DFT results

At the HSE06@PBE level, S₂SeZn₃ (#156) shows a calculated bandgap of 2.6 eV. At the PBEsol level, rorisite (CaClF) (P = 10 GPa) shows a unit-cell parameter a of 3.709 Å, a unit-cell edge length c of 6.446 Å, a ρ of 3.541 g/cc, an avg. NN distance r_NN of 2.450 Å, a minimum first-shell distance around Ca of 2.272 Å and a distance from calcium to the furthest atom in its first coordination sphere of 2.272 Å. Experimentally, CaClF (P4/nmm) at ambient pressure has a = 3.894, c = 6.818 Å.